Computed values

UNCl (uranium nitride chloride) (P4/nmm), C-for-N substitution, 1 of 8 replaced | DFT (PBEsol) | a-axis lattice constant 3.812 Å | c lattice constant 6.974 Å | ⟨dNN⟩ (dopant site, 4-fold coordination) 2.230 Å | relative variation of the volume per atom -0.093 %
Pd3Pt (P-6m2) | r2SCAN meta-GGA | a-axis lattice constant 2.753 Å | c lattice constant 9.150 Å | density 14.22 g cm⁻³ | mean distance to the closest neighbouring atom 2.753 Å | closest atom–atom distance 2.753 Å
MgNa3HP2O8 (P-1) | r2SCAN meta-GGA | a-axis lattice constant 5.148 Å | b lattice parameter 5.196 Å | c lattice constant 6.806 Å
CdSnP2 (cadmium tin phosphide) (P-4m2) | r2SCAN meta-GGA | a-axis lattice constant 4.114 Å | c lattice constant 6.015 Å | density 4.779 g cm⁻³ | mean distance to the closest neighbouring atom 2.544 Å | mean bond length at the P site for 4-fold coordination 2.548 Å [measured: CdSnP2 (chalcopyrite, I-42d): density 4.85 g/cm³ (298 K, X-ray)]
Sb2VO5 (P-1) | DFT (PBEsol) | a-axis lattice constant 4.825 Å | b lattice parameter 5.377 Å | c lattice constant 9.139 Å
Mo3Ni2O8 (P6_3mc), Bi-for-Ni substitution (6-fold site), 1 of 4 replaced | DFT (PBEsol) (remark: doubtful: the cells may differ in a second way, such as a distortion that only some of them made, so their differences needn't come from the stated change) | a-axis lattice constant 5.719 Å | c lattice constant 10.55 Å | ⟨dNN⟩ (dopant site, 6-fold coordination) 2.366 Å | relative variation of the volume per atom 8.197 %
In7Te10 (R32) | r2SCAN meta-GGA | a-axis lattice constant 15.27 Å | c lattice constant 19.20 Å [measured: a = 14.873, c = 18.91 Å (diffraction)]
NaLa2C3O9F (P-6m2), N substituting for O (3-fold site), 1 in 27 | HSE06 hybrid DFT | a-axis lattice constant 5.103 Å | c lattice constant 8.715 Å | ⟨dNN⟩ at the dopant site 1.312 Å | relative variation of the volume per atom 0.548 %
U4Te3O4 (I4/mmm) | DFT (PBEsol) | a-axis lattice constant 3.927 Å | c lattice constant 26.94 Å [measured: a = 4.01, c = 27.54 Å (single crystal, single-crystal X-ray diffraction)]
Sn2Si5Ge7 (P1), C-for-Ge substitution (site 2 of 7), 1 of 14 replaced | r2SCAN meta-GGA | a-axis lattice constant 3.984 Å | b lattice parameter 8.904 Å | c lattice constant 9.692 Å | ⟨dNN⟩ (dopant site, 4-fold coordination) 2.119 Å | relative variation of the volume per atom -4.406 %
Al2Ru (I4/mmm), Si-for-Ru substitution, 1 of 9 replaced | r2SCAN meta-GGA | a-axis lattice constant 3.151 Å | c lattice constant 8.399 Å | ⟨dNN⟩ (dopant site, 14-fold coordination) 2.841 Å | relative variation of the volume per atom 1.276 %
wurtzite-stannite copper zinc germanium sulfide (Pmn2_1), Ti-for-Cu substitution, 1 of 8 replaced | r2SCAN meta-GGA | a-axis lattice constant 7.424 Å | c lattice constant 6.166 Å
ordered In0.25Ga0.75As (P3m1) | r2SCAN meta-GGA | a-axis lattice constant 4.071 Å | c lattice constant 13.46 Å
Al2Hf4S (P-1) | r2SCAN meta-GGA | a-axis lattice constant 3.447 Å | b lattice parameter 6.063 Å | c lattice constant 6.996 Å | density 9.931 g cm⁻³ | mean distance to the closest neighbouring atom 2.498 Å | mean nearest-neighbour distance of Al 2.539 Å
WMg3N4 (Pmn2_1) | r2SCAN meta-GGA | a-axis lattice constant 6.734 Å | b lattice parameter 5.821 Å | c lattice constant 5.243 Å [measured: a = 6.751, b = 5.854, c = 5.232 Å (295 K, laboratory powder XRD, on the paper's own axes)]
Ni3Co5Fe2 (P3m1), Pt-for-Co substitution (site 5 of 5), 5% Pt doping | DFT (PBEsol) | a-axis lattice constant 2.468 Å | c lattice constant 20.19 Å | ⟨dNN⟩ (dopant site, 12-fold coordination) 2.489 Å | relative variation of the volume per atom 1.809 %
cubic calcium metasilicate perovskite | r2SCAN meta-GGA | a-axis lattice constant 3.575 Å
Ti6Pt7Al16 (Fm-3m), Nb substituting for Ti, 1 in 6 | r2SCAN meta-GGA | a-axis lattice constant 12.15 Å | ⟨dNN⟩ (dopant site, 16-fold coordination) 3.045 Å | relative variation of the volume per atom -0.112 %
Fe4HfMg (F-43m), Zr-for-Hf substitution, 1 of 4 replaced | r2SCAN meta-GGA | a-axis lattice constant 6.990 Å | ⟨dNN⟩ (dopant site, 16-fold coordination) 2.942 Å | relative variation of the volume per atom 0.413 %
Sn2FeNb6 (P31m), Pb-for-Sn substitution, 1 of 6 replaced | r2SCAN meta-GGA | a-axis lattice constant 7.458 Å | c lattice constant 3.415 Å | ⟨dNN⟩ (dopant site, 9-fold coordination) 2.905 Å | relative variation of the volume per atom 0.472 %
Mo3ZrS8 (P-6m2) | r2SCAN+D3(BJ) | a-axis lattice constant 3.263 Å | c lattice constant 24.62 Å
Ni2PtSi3 (R3m) | r2SCAN meta-GGA | a-axis lattice constant 3.706 Å | c lattice constant 20.54 Å
Ni2Ge (dinickel germanide) (P6_3/mmc), Cr-for-Ge substitution, 25% Cr doping | r2SCAN meta-GGA | a-axis lattice constant 3.994 Å | c lattice constant 5.012 Å | ⟨dNN⟩ (dopant site, 11-fold coordination) 2.535 Å | relative variation of the volume per atom 0.348 %
Ge3AsO4F3 (R3) | r2SCAN+rVV10 | a-axis lattice constant 11.51 Å | c lattice constant 4.590 Å | density 3.913 g cm⁻³ | mean distance to the closest neighbouring atom 1.800 Å | mean bond length at the As site for 3-fold coordination 1.695 Å